Formula, Space group, Case, Functional, Result, experiment
BaSeO3, P21/m, -, HSE06, theoretical band gap 5.12 eV, -
rutile SnO2, P42/mnm, (110) surface, r²SCAN, surface energy 1.35 J/m2, -
LaNi2Rh3, "P6/mmm, No. 191", "(11-22) face, NSP calculation", r²SCAN, work function 4.01 eV, -
Mg3TeSe2, "P-3m1, No. 164", -, r2SCAN+rVV10, volume 22.1 Å³/atom, -
HfO2, Pca21, interstitial H, "the study of a defect (r2SCAN, against HSE06's band edges)", "defect's formation energy in mid-gap, under the growth that favours it 1.28 eV", -
Sr2TiO4, "Pbam, No. 55", -, HSE06, theoretical band gap 4.33 eV, "Sr2TiO4 (Ruddlesden-Popper n=1 layered perovskite, tetragonal, I4/mmm): band gap = 3.33 eV (powder, UV-Vis diffuse reflectance)"
Cu3PSe4, Pmn21, interstitial C, "the study of a defect (r2SCAN, against HSE06's band edges)", "defect's formation energy in mid-gap, under the growth that favours it 3.34 eV; interstitial's formation energy in mid-gap, from its element 3.34 eV", -
Sr3La(CN2)2F5, Cm, (010) surface, r²SCAN, surface energy 0.74 J/m2, -
t-BaSnF4, -, -, "the RPA on parting layers (on PBEsol's orbitals, with r2SCAN+rVV10's spacing and relaxation)", exfoliation energy by the RPA 11.0 meV/Å², -
ZnAl2GeN4, "I-42m, No. 121", (110) face, r2SCAN+rVV10, semilocal electron affinity 3.02 eV; semilocal ionisation energy 6.39 eV, -
ordered Cd0.5Zn0.5SnAs2, "I-4, No. 82", -, HSE06+D3, formation energy -0.17 eV/atom, -
ordered Hf0.5Zr0.5N, "R-3m, No. 166", -, r²SCAN, density 10.44 g/cm³; cohesive energy 7.33 eV/atom; states at Fermi level 0.31 per eV per atom, -